First-principles data

When KCaAs in P4/nmm is calculated with DFT-r2SCAN, the E_f is -1.04 eV per atom. When rhombohedral Na5NCl2 in R-3m, No. 166 is calculated with PET-MAD-S 1.6 (machine-learned potential), the bulk elastic modulus is 25 GPa. When trigonal Cu3NaSSe in P3m1, No. 156 is calculated with HSE03, the effective mass of electrons is 0.37 mₑ. We ran DFT-PBEsol on orthorhombic Os4LuYSi4 in Cmmm, No. 65 and found that its longitudinal sound speed in the polycrystalline material is 5.108 km s⁻¹, its transverse acoustic velocity vT in polycrystalline form is 2.735 km s⁻¹ and its Debye temperature derived from elastic moduli is 359.1 K. We ran DFT-r2SCAN on monoclinic Ca4PCl5 in C2/m, No. 12 (-2% uniaxial strain along [100]) (remark: without LO-TO splitting) and found that its highest optical phonon frequency at Γ is 311 cm-1. When tetragonal ZnCdMg2O4 in I-42m, No. 121 is calculated with r²SCAN+D3(BJ), the mean atomic volume is 12.7 Å^3/atom. We ran DFT-r2SCAN on trigonal SnSiGe2 in P3m1, No. 156 (+2% biaxial strain in the (0001) plane) and found that its a-axis lattice constant is 4.190 Å, its c is 6.780 Å, its mass density is 4.704 g/cm³, its average nearest-neighbour interatomic distance is 2.521 Å, its shortest center-to-vertex distance in the Si coordination polyhedron is 2.525 Å and its maximum first-shell bond length around silicon is 2.615 Å. We ran MACE-MPA-0 (machine-learned potential) on CrPd2Zn in Fmmm and found that its arithmetic mean of the Voigt and Reuss shear moduli is 64.18 GPa, its polycrystalline Young's modulus (Hill) is 167.9 GPa, its highest phonon frequency at q = 0 for the cell used in the calculation is 217.8 cm-1, its VRH Poisson's ratio is 0.308, its longitudinal sound speed in the polycrystalline material is 5.012 km s⁻¹ and its transverse acoustic velocity vT in polycrystalline form is 2.640 km s⁻¹. We ran MACE-MPA-0+D3(BJ) (machine-learned potential) on rhombohedral lithium indate in R-3m, No. 166 and found that its lowest optical phonon frequency at Γ (imaginary shown as negative) is 122.0 cm-1. We ran DFT-HSE06 on monoclinic Mg4Se3Te in Cm, No. 8 and found that its calculated Eg (direct) is 2.922 eV. We ran DFT-r2SCAN on hexagonal MoZnN2 in P63/mmc, No. 194 (-0.75% biaxial strain in the (10-10) plane) (remark: without LO-TO splitting) and found that its highest optical phonon frequency at Γ is 748 cm-1. When tetragonal In3Ge in I4/mmm, No. 139 is calculated with DFT-PBEsol (remark: doubtful), the mean density of states in a window of roughly ±0.2 eV centred on EF is 0.446 states/eV per atom. When tetragonal Ag2MgGeS4 in I-42m, No. 121 is calculated with r²SCANh, the calculated VBM–CBM gap is 2.00 eV. We ran DFT-HSE06 on monoclinic AlIn3P3As in Cm, No. 8 and found that its calculated Eg (direct) is 1.706 eV. When hexagonal Ba3B2Sn3O12 in P-62m, No. 189 (on the lattice of Ba3B2Ti3O12) is calculated with DFT-r2SCAN, the static dielectric constant κ is 12.1. We ran DFT (LDA) on orthorhombic RuTi3 in Immm, No. 71 (+1% biaxial strain in the (001) plane) and found that its mean density of states in a window of roughly ±0.2 eV centred on EF is 1.157 states/eV per atom and its average vF is 2.574 10⁵ m/s. When monoclinic In4Hg4Sr3Ba in Pm, No. 6 (on the lattice of BaSr3Zn4In4) is calculated with DFT-r2SCAN, the average nearest-neighbour interatomic distance is 3.007 Å and the first-shell ⟨d⟩ at the Hg site is 2.911 Å. We ran RS-DDH on rock-salt magnesium selenide (-1% uniaxial strain along [111]) and found that its calculated Eg (direct) is 3.567 eV. In the lab, unstrained MgSe (zinc blende, F-43m) shows a band gap of 4.05 eV (300 K). We ran DFT (LDA) on tetragonal Zr2La2O5Te2 in I4/mmm, No. 139 and found that its directional harmonic mean hole mass ⟨1/mh*⟩⁻¹ is 0.481 mₑ. We ran DFT-PBEsol on tetragonal CdPb4S5 in I4/m, No. 87 and found that its calculated Eg (direct) is 0.821 eV. When monoclinic Cu2Lu2S2TeSe in Cm, No. 8 is calculated with DFT-HSE06, the E_f is -1.38 eV per atom. We ran DFT-r2SCAN on 8H-carborundum (remark: without LO-TO splitting) and found that its highest optical phonon frequency at Γ is 965 cm-1. Measurements on SiC (3C (zinc blende), F-43m) find a highest zone-centre phonon of 797.5 cm⁻¹ (292 K, FTIR reflectance). We ran DFT-r2SCAN on monoclinic GeHfN2O in Cm, No. 8 and found that its mean atomic volume is 17.5 Å^3/atom. When rhombohedral Sc4S in R-3m, No. 166 is calculated with MS1, the mean atomic volume is 23.1 Å^3/atom.